DFT results

With PBE, we obtain for monoclinic SnGe$_{3}$HfSiN$_{8}$ (Pm) an effective mass of electrons of 0.27 mₑ.
With PBE, we obtain for the (11-20) facet of rhombohedral In$_{4}$NP$_{3}$ (R3m) (10.2 Å film) an ionization potential (IP) of 5.1 eV.
Calculations on the (0001) facet of rhombohedral gallium aluminum oxide (GaAlO$_{3}$) (R-3) (17.9 Å film) with PBE yield a conduction band minimum below the vacuum level of 3.0 eV.
With PBE+D3(BJ), we obtain for a sheet of AlIn3Sb2Bi2 (Fmm2) (2 layers) a mean nearest-neighbour (NN) spacing of 2.907 angstrom, a vertical distance between the top and bottom atoms of 8.624 angstrom and a mean interlayer d-spacing of 4.970 angstrom.
Calculations on monoclinic B$_{4}$AlSbAs$_{4}$ (Cm) with PBE yield a mean interatomic distance between antimony and its 3 nearest neighbouring atoms of 2.275 angstrom and a mean interatomic distance between arsenic and its 3 nearest neighbouring atoms of 2.144 angstrom.
Calculations on a sheet of TaMoSe4 (Cm) (1 layer) with PBE+D3(BJ) yield an enthalpy of formation of -0.6 eV/atom.
Calculations on rhombohedral indium gallium aluminum phosphide (In$_{3}$GaAlP$_{5}$) (R3m) with PBEsol yield a v$_{t}$ (polycrystal) of 2.958 km s⁻¹ and an elastic Debye temperature θ$_{D}$ of 343.7 K.
With HSE06@PBE, we obtain for the (11-20) surface of InGaAlP3 (P3m1) (6.0 Å film) a calculated band gap E$_{g}$ of 1.3 eV.
With r2SCAN, we obtain for B19 MoIr (Pmma) a mean atomic volume of 15 Å³/atom. Measurements on it find a volume of 14.64 Å³/atom (diffraction).
Calculations on the (010) facet of orthorhombic titanium aluminum nitride (TiAl$_{2}$N$_{3}$) (Pmmn) (8.2 Å film) with MEAM (force field) yield a γ$_{surf}$ of 1.7 J m-2.
With SevenNet-l3i5 (machine-learned potential), we obtain for a neutral Se vacancy (site 2 of 7) in trigonal Hf$_{3}$TaSe$_{7}$Te (P3m1) (36-atom cell, from the pure elements) (remark: doubtful: it includes the strain energy of another functional's geometry) a formation energy E$_{f}$ of 2.4 eV.
Calculations on a neutral As vacancy (site 4 of 4) in monoclinic GaAl$_{4}$As$_{4}$Sb (Cm) (30-atom cell, from the pure elements) with PBEsol+D3 (remark: doubtful: it includes the strain energy of another functional's geometry) yield a formation energy E$_{f}$ of 3.8 eV.
With PBEsol, we obtain for the (110) facet of beta-beryllia (8.2 Å film) (remark: doubtful: the cell's symmetry or starting geometry may have kept it from a lower structure) an ionization potential (IP) of 5.1 eV.
Calculations on hexagonal Nb$_{3}$CN$_{2}$ (P-6m2) with MACE-MPA-0 (machine-learned potential) (remark: without LO-TO splitting) yield a maximum zone-center phonon frequency (no LO-TO splitting) of 512 cm⁻¹.
Calculations on the (110) facet of orthorhombic TiGeSi (F222) (8.5 Å film) with PBE yield a γ$_{surf}$ of 1.8 J m-2.
Calculations on Mn substituting for Ru (site 6 of 7) in Ru7Ir3 (P3m1) (14.3% Mn) with PBEsol yield an average DOS within approximately ±0.4 eV of the Fermi level of 0.887 states/eV per atom.